Simulation summary

We ran r²SCAN on the (113) Al₂Mn₅W surface (P4/mmm, tetragonal) and found that its work function is 4.29 eV.
We ran r2SCAN+D4 on the (11-20) Zn₂V surface (P6/mmm, hexagonal) and found that its work function is 4.63 eV.
When the (110) Nb₂O₃ surface (C2/c, monoclinic) is calculated with r²SCAN, the work function is 3.99 eV.
When the (121) surface of TiAu4 (I4/m) is calculated with r²SCAN, the work function is 4.95 eV.
When the (110) Al₄CuRh₃ surface (P4/mmm, tetragonal) is calculated with r²SCAN, the work function is 4.84 eV.
When the (010) AlAu₅Cu₂ surface (Pbam, orthorhombic) is calculated with r²SCAN, the work function is 4.67 eV.
We ran PBEsol on the (001) Mn₂B₅ surface (C2/m, monoclinic) (no spin) and found that its work function is 5.11 eV.
When the (010) surface of ZrTiCr2SnGe (Pmc21) is calculated with r²SCAN, the work function is 3.99 eV.
We ran r²SCAN on the (221) Zn₃Hf surface (Fm-3m, cubic) and found that its work function is 4.57 eV.
We ran r²SCAN on the (331) L21 GaVFe₂ surface and found that its work function is 4.26 eV.
When the (001) TiHf₂N surface (Immm, orthorhombic) is calculated with r²SCAN, the work function is 3.42 eV.
We ran r²SCAN on the (150) CoSmSi₂ surface (Cmcm, orthorhombic) (no spin) and found that its work function is 3.92 eV.
When the (0001) Ru₃V₂Sb surface (P-3m1, trigonal) is calculated with PBEsol, the work function is 4.61 eV.
We ran r²SCAN on the (111) TiMn₂Si surface (P4/mmm, tetragonal) and found that its work function is 4.26 eV.
We ran r2SCAN+rVV10 on the (12-30) Pa₂InS₆ surface (P-3, trigonal) and found that its work function is 5.14 eV.
We ran r²SCAN on the (001) CuPtTa surface (Pnma, orthorhombic) and found that its work function is 5.12 eV.
We ran r²SCAN on the (100) rocksalt TiC surface (Fm-3m, cubic) and found that its work function is 4.61 eV. Experimentally, it has a work function of 4.1 eV (rocksalt, (100) face).
We ran r²SCAN on the (001) MnNb₄C₄ surface (I4/m, tetragonal) and found that its work function is 3.74 eV.
When the (10-10) AgMoSbS surface (P6₃mc, hexagonal) is calculated with r2SCAN+rVV10, the work function is 4.69 eV.
We ran r2SCAN+rVV10 on the (11-20) surface of LiV3Te4 (P63/mmc) and found that its work function is 4.63 eV.
When the (112) surface of WNiBe (Pnma) (no spin) is calculated with r²SCAN, the work function is 4.87 eV.
We ran r²SCAN on the (2-1-13) Ti₆C surface (R-3, rhombohedral) and found that its work function is 3.99 eV.
When the (10-13) Al₂Ru₃Cr surface (P-3m1, trigonal) is calculated with r²SCAN, the work function is 4.69 eV.
When the (01-2) FeSc₂ surface (P-1, triclinic) is calculated with r²SCAN, the work function is 3.04 eV.
We ran r2SCAN+rVV10 on the (150) SnZn₂Sb₂ surface (Cmcm, orthorhombic) and found that its work function is 4.76 eV.
We ran r²SCAN on the (101) MnP-type FeAs surface and found that its work function is 4.92 eV.
When the (110) AlPt₂Mn₂ surface (I4/mmm, tetragonal) is calculated with r²SCAN, the work function is 4.45 eV.
We ran r²SCAN on the (105) surface of Gd2CrNiSi4 (Pmmn) and found that its work function is 4.02 eV.
When the (2-1-13) Fe₈Si surface (R-3, rhombohedral) is calculated with r²SCAN, the work function is 4.78 eV.
When the (102) AlFe₃Mn surface (P2₁/c, monoclinic) is calculated with r²SCAN, the work function is 4.63 eV.
We ran r²SCAN on the (113) InZnV₆ surface (P4/mmm, tetragonal) and found that its work function is 4.12 eV.
When the (10-1) NbKSe₂ surface (P2₁/m, monoclinic) is calculated with r2SCAN+rVV10, the work function is 3.20 eV.